[HSE06+D3] garnet-type Co₃Al₂Si₃O₁₂ (remark: D3 may have made this false): calculated energy band gap = 5.06 eV
[revPBE+D3] monoclinic CrCl₃ (remark: D3 may have made this false): μ_spin(Cr) = 2.63 μ_B [experimental value: CrCl3 (hexagonal): ordered moment 2.7 μB (for Cr, neutron diffraction)]
[HSE06+D3] Fe₂Ge₃ in P4̄c2: net magnetization = 0.00 μB/atom
[optB88-vdW] Zr₂Co in I4/mcm: net magnetization = 0.00 μB/atom
[r2SCAN] LiOH in P4/nmm: cell volume per atom = 8.8 Å³/atom [experimental value: volume 9.08 Å³/atom (diffraction)]
[PBE+D3] CeNiC₂ in Amm2: μ_spin(Ce) = 0.30 μ_B [experimental value: ordered moment 0.25 μB (orthorhombic CeNiC2 type, for Ce, neutron diffraction)]
[PBE+D3] CeRh₃ in Pm3̄m: lattice parameter a = 4.013 angstrom [experimental value: a = 4.012 Å (Cu3Au type)]
[LDA] LiMnPO4 in Pnma: lattice parameter a = 10.209 angstrom, lattice constant b = 5.969 angstrom, unit-cell edge length c = 4.651 angstrom [experimental value: a = 10.46, b = 6.1, c = 4.744 Å (diffraction, on the paper's own axes)]
[HSE06] K₂Mg(CO₃)₂ in R3̄m: lattice parameter a = 5.153 angstrom, unit-cell edge length c = 17.621 angstrom [experimental value: a = 5.154, c = 17.288 Å (single crystal, synchrotron single-crystal XRD)]
[r2SCAN+D4] L21 Pd₂ZrAl: formation energy = -0.82 eV atom⁻¹
[rVV10] infinite-layer LaNiO₂ (remark: in its own antiferromagnetic order): net magnetization = 0.00 μB/atom
[r2SCAN+rVV10, corrected for spin-orbit coupling] YbIn3 in Pm-3m: formation energy = -0.52 eV atom⁻¹
[r2SCAN0] YAg₂ in I4/mmm: lattice parameter a = 3.721 angstrom, unit-cell edge length c = 9.203 angstrom [experimental value: a = 3.701, c = 9.201 Å (MoSi2 type)]
[SCAN] hcp Zn (remark: the same as without the splitting, since it has no polar mode): highest vibrational frequency at Γ including longitudinal-transverse optical splitting = 133 cm-1
[optB88-vdW] Re2C in P63/mmc: K_0 = 396 GPa [experimental value: bulk modulus 375 GPa (single crystal, single-crystal XRD under compression)]
[optB88-vdW] Cs₂AgF₄ in Cmce: cell volume per atom = 21.1 Å³/atom [experimental value: Cs2AgF4 (I4/mmm): volume 21.27 Å³/atom (diffraction)]
[SCAN] Li₂GeO₃ in Cmc2₁: lattice parameter a = 9.579 angstrom, lattice constant b = 5.446 angstrom, unit-cell edge length c = 4.850 angstrom [experimental value: a = 9.634, b = 5.481, c = 4.843 Å (diffraction, on the paper's own axes)]
[revPBE+D3] cubic NiO (remark: D3 may have made this false; in its own antiferromagnetic order): net magnetization = 0.00 μB/atom
[LAK] β-AgI in P6₃mc: cell volume per atom = 38.2 Å³/atom [experimental value: volume 34.03 Å³/atom (diffraction)]
[HSEsol] Cd₄As₂Br₃ in Pa3̄: formation energy = -0.58 eV atom⁻¹
[r2SCAN0] trigonal Te in P3121: cell volume per atom = 38.5 Å³/atom [experimental value: volume 33.99 Å³/atom (diffraction)]
[LDA] CrSi in P213: lattice parameter a = 4.514 angstrom [experimental value: a = 4.629 Å (B20 (FeSi type), X-ray diffraction)]
[revPBE] half-Heusler MnPtSn: cell volume per atom = 20.5 Å³/atom [experimental value: volume 20.47 Å³/atom (diffraction)]
[rVV10] AgBiP₂Se₆ in R3̄: lattice parameter a = 6.786 angstrom, unit-cell edge length c = 39.698 angstrom [experimental value: a = 6.652, c = 39.615 Å (single crystal, 298 K, single-crystal X-ray diffraction)]
[PBE0] DyVO4 in I41/amd: K_0 = 141 GPa [experimental value: bulk modulus 118 GPa (powder, high-pressure X-ray diffraction in boron nitride)]
[RPA] Nb₂C in Pnma, based on the r2SCAN crystal structure: formation energy = -0.60 eV atom⁻¹ [experimental value: Nb2C (phase not stated): formation enthalpy -45.4 kcal/mol (298 K)]
[r2SCAN+D3] alpha-BeCl2 in Ibam: cell volume per atom = 21.9 Å³/atom [experimental value: volume 22.58 Å³/atom (diffraction)]
[revPBE] MgIn2S4 in Imma: calculated energy band gap = 0.86 eV
[r2SCAN] BaSrTi2O6 in Fm-3m: atomization energy per atom = 6.44 eV atom⁻¹
[MS2] marcasite-type FeSe₂ in Pnnm: μ_spin(Fe) = 0.00 μ_B
[B3LYP] Zr2SnC MAX phase in P63/mmc: formation energy = -0.79 eV atom⁻¹
[HSEsol] Cs₂Ba₃(P₂O₇)₂ in P2₁2₁2₁: cell volume per atom = 17.3 Å³/atom [experimental value: volume 17.60 Å³/atom (296 K, diffraction)]